First-principles data

| Crystal | Space group | Case | Functional | Remark | Result | lab value |
|---|---|---|---|---|---|---|
| HfCa$_{2}$O$_{4}$ | Pbam | - | r²SCAN | - | atomic volume 13.1 Å3/atom | - |
| RaV4O8 | C2/m | - | r2SCAN+U | the magnetic order is undecided | maximum magnetic moment on an individual atom 1.43 Bohr magnetons; μ_0M_s 0.36 T; magnetic energy difference ΔE = E$_{other}$ − E$_{FM}$ (lowest-energy other order) 0.0 meV per magnetic atom | - |
| GaCaGe(10$\bar{1}$4) slab | P6$_{3}$/mmc | - | r²SCAN | - | work function φ 3.85 eV | - |
| AlMn$_{2}$ | I4/mmm | - | r2SCAN+rVV10 | - | bulk modulus K 93 GPa | - |
| Ga$_{3}$LaSrO$_{7}$(110) slab | Cmm2 | - | r²SCAN | - | surface energy 1.53 J m⁻² | - |
| Ti$_{2}$CSb(10$\bar{1}$2) slab | P6$_{3}$/mmc | - | GGA-PBEsol | - | work function φ 3.55 eV | - |
| ZnCdTe$_{2}$ | P$\bar{4}$m2 | lithium at an interstitial site | r2SCAN+rVV10 | - | binding energy of a single interstitial Li atom -0.31 eV; voltage for inserting one lithium atom -0.31 V; effective volume of one added lithium atom 22.2 Å^3; total magnetic moment of the cell with one extra Li atom relative to the pristine cell 0.00 Bohr magnetons | - |
| Bi$_{2}$Sc$_{3}$Se(10$\bar{1}$3) slab | P6$_{3}$/mmc | - | r2SCAN+rVV10 | - | work function φ 3.12 eV | - |
| NbGe(201) slab | P2$_{1}$3 | - | GGA-PBEsol | - | surface energy 2.00 J m⁻² | - |
| α-Zn3P2 | P42/nmc | no spin | r²SCAN | - | atomic volume 18.3 Å3/atom | Zn3P2 (P42/nmc): volume = 18.59 Å³/atom (diffraction) |
| ErPt2Si2 | P4/nmm | - | r²SCAN | - | bulk modulus K 171 GPa | - |
| Zn$_{4}$Mg$_{7}$CaO$_{12}$ | P3m1 | - | r2SCANh | - | net magnetization 0.00 Bohr magnetons per atom | - |
| BiGdSrBaO$_{6}$ | P$\bar{1}$ | - | r2SCAN+rVV10 | - | atomic volume 15.5 Å3/atom | - |
| Zn$_{2}$MgS$_{3}$ | Cmc2$_{1}$ | potassium at an interstitial site | the study of a defect (r2SCAN, against HSE06's band edges, with one trapped carrier's self-interaction removed) | - | formation energy of the defect with the Fermi level at mid-gap, under growth conditions that favour it 2.41 eV; energy to form the interstitial from its elemental reservoir at a mid-gap Fermi level 1.17 eV | - |
| Ba$_{3}$H$_{5}$I | P$\bar{6}$m2 | - | r2SCAN+rVV10 | - | E$_{f}$ -0.93 eV atom⁻¹ | - |
| Sc3TiO6 | P21/m | - | r²SCAN | - | density ρ 4.32 g cm⁻³; energy relative to the most stable decomposition products 115 meV per atom; energy of cohesion 6.95 eV atom⁻¹ | - |